We ran r2SCAN on Zr₄PdCuGe₄P₂S₂ (P4̄m2) and found that its shear modulus is 69 GPa and its Young's modulus is 176 GPa.
When CaY₆ThON₇ (P4/mmm) is calculated with r2SCAN+rVV10, the shear modulus is 114 GPa and the Young's modulus is 279 GPa.
We ran r2SCAN on Fe6GeSb3 (P63/m) and found that its shear modulus is 24 GPa and its Young's modulus is 66 GPa.
We ran r2SCAN on spinel AlV₂O₄ (Fd3̄m) and found that its shear modulus is 92 GPa and its Young's modulus is 241 GPa.
When Na₂Fe₂Co₅Ni₃P₆ (P4̄m2) is calculated with r2SCAN, the shear modulus is 67 GPa and the Young's modulus is 163 GPa.
When BeAlGeN₃ (Cmc2₁) is calculated with r2SCAN, the shear modulus is 142 GPa and the Young's modulus is 346 GPa.
When La2CoVO6 (P21/c) is calculated with r2SCAN, the shear modulus is 57 GPa and the Young's modulus is 152 GPa.
We ran r2SCAN on LiPt₃ (I4/mmm) and found that its shear modulus is 73 GPa and its Young's modulus is 196 GPa.
When alpha-Cs2MoO4 (Pnma) is calculated with r2SCAN+U+rVV10, the shear modulus is 11 GPa and the Young's modulus is 28 GPa.
When RbKCuVSe4 (C2) is calculated with r2SCAN+rVV10, the shear modulus is 9 GPa and the Young's modulus is 25 GPa.
We ran r2SCAN+rVV10 on HfMoCo₂Si₂ (Cmc2₁) and found that its shear modulus is 137 GPa and its Young's modulus is 342 GPa.
When CaY₂O₂ (I4/mmm) is calculated with r2SCAN+rVV10, the shear modulus is 25 GPa and the Young's modulus is 64 GPa.
When Ba8Cu4(NO4)(AsO4)7 (Pm) is calculated with r2SCAN+U, the shear modulus is 22 GPa and the Young's modulus is 60 GPa.
When B2 TiCo (Pm3̄m) is calculated with r2SCAN, the shear modulus is 90 GPa and the Young's modulus is 227 GPa. Experiment gives it a shear modulus of 54 GPa and a Young's modulus of 143 GPa.
When Ag₈Cd₃MnSn₄Te₁₂SeS₃ (Pm) is calculated with r2SCAN+rVV10, the shear modulus is 13 GPa and the Young's modulus is 35 GPa.
We ran r2SCAN on Ca₂SnSe₃ (C2/c) and found that its shear modulus is 32 GPa and its Young's modulus is 79 GPa.
We ran r2SCAN on ordered PdSn₀.₅Ge₀.₅ (P2₁/m) and found that its shear modulus is 40 GPa and its Young's modulus is 107 GPa.
When Ta₄Fe₂Al (P6/mmm) is calculated with r2SCAN, the shear modulus is 94 GPa and the Young's modulus is 240 GPa.
When TiMnFe4Si2 (P4/mmm) is calculated with r2SCAN, the shear modulus is 146 GPa and the Young's modulus is 366 GPa.
When SbAsTe₃ (C2/m) is calculated with r2SCAN+rVV10, the shear modulus is 17 GPa and the Young's modulus is 42 GPa.
When ordered NbAlGe₀.₅Si₀.₅ (Pmma) is calculated with r2SCAN, the shear modulus is 100 GPa and the Young's modulus is 244 GPa.
We ran r2SCAN+rVV10 on Pb₂ThO₄ (I4/mmm) and found that its shear modulus is 36 GPa and its Young's modulus is 88 GPa.
We ran r2SCAN+rVV10 on orthorhombic SiS₂ and found that its shear modulus is 8 GPa and its Young's modulus is 21 GPa.
We ran r2SCAN on ZrNbC₂ (R3̄m) and found that its shear modulus is 198 GPa and its Young's modulus is 477 GPa. Measurements on Zr0.5Nb0.5C (alloy, Fm-3m) find a Young's modulus of 451 GPa (before irradiation).